Computed values

vdW-DF2 run on hexagonal Ce₂O₃ finished: theoretical least direct gap = 0.33 eV [experiment: band gap 2.4 eV]
BEEF-vdW run on monoclinic OsO₄ (space group #15) finished: theoretical least direct gap = 3.46 eV
B3LYP run on rhombohedral Sr₃Cr₂O₈ (space group #166) finished: volume = 14.3 Å³/atom [experiment: volume 13.89 Å³/atom (diffraction)]
DFT-r2SCAN run on monoclinic Ni₃Sn₄ (space group #12) finished: lattice constant a = 12.161 Å, lattice constant b = 4.064 Å, lattice constant c = 5.209 Å, cell angle β = 105.20 degrees [experiment: a = 12.214, b = 4.06, c = 5.219 Å (diffraction, on the paper's own axes)]
SCAN run on calomel (HgCl) finished: lattice constant a = 4.542 Å, lattice constant c = 10.899 Å [experiment: a = 4.46, c = 10.91 Å (HgCl type)]
LAK run on rock-salt AgBr (space group Fm-3m) finished: isotropic shear modulus = 10.2 GPa, isotropic Young's modulus = 28.3 GPa, isotropic Poisson's ratio = 0.388, elastic constant C11 = 57.4 GPa, elastic constant C12 = 34.4 GPa, elastic constant C13 = 34.4 GPa [experiment: shear modulus 9 GPa (rocksalt), Young's modulus 24.7 GPa, Poisson's ratio 0.399 (rock salt, single crystal, 300 K, Hill average of measured single-crystal constants, ultrasonic pulse), C11 56 GPa (single crystal, 298 K), C12 33 GPa (rock-salt, single crystal, 300 K)]
BLYP run on Na2Ti2As2O (space group I4/mmm) finished: spin moment of Ti = 0.33 μB
DFT-r2SCAN run on rock-salt CaTe (space group Fm-3m) finished: volume = 32.5 Å³/atom [experiment: volume 31.93 Å³/atom (diffraction)]
r2SCAN+D3 run on tetragonal WOCl₄ (space group #79) (remark: D3 may have made this false; the highest of several in any direction) finished: LO phonon at Γ = 921 cm⁻¹
optB86b-vdW run on K2ZnSn2Se6 (space group P4/ncc) finished: volume = 29.7 Å³/atom [experiment: volume 29.55 Å³/atom (293 K, diffraction)]
r2SCAN0 run on orthorhombic Cs₂MgSn₃Se₈ (space group #19) finished: lattice constant a = 7.982 Å, lattice constant b = 13.213 Å, lattice constant c = 18.578 Å [experiment: a = 7.905, b = 12.766, c = 18.474 Å (293 K, diffraction, on the paper's own axes)]
DFT-HSE06 run on orthorhombic Ag₂SO₄ (space group #70) finished: lattice constant a = 5.828 Å, lattice constant b = 10.894 Å, lattice constant c = 12.517 Å [experiment: a = 5.796, b = 10.224, c = 12.667 Å (diffraction, on the paper's own axes)]
MS2 run on monoclinic KB₃O₅ (space group #14) finished: volume = 12.1 Å³/atom
DFT-r2SCAN run on lacunar spinel AlV₄S₈ (space group #216) finished: formation energy = -1.22 eV/atom
OFR2 run on C40 VSi₂ (space group #181) finished: magnetic moment = 0.00 μB/atom
rev-vdW-DF2 run on orthorhombic La₄Ni₃O₁₀ (space group #64) finished: formation energy = -2.55 eV/atom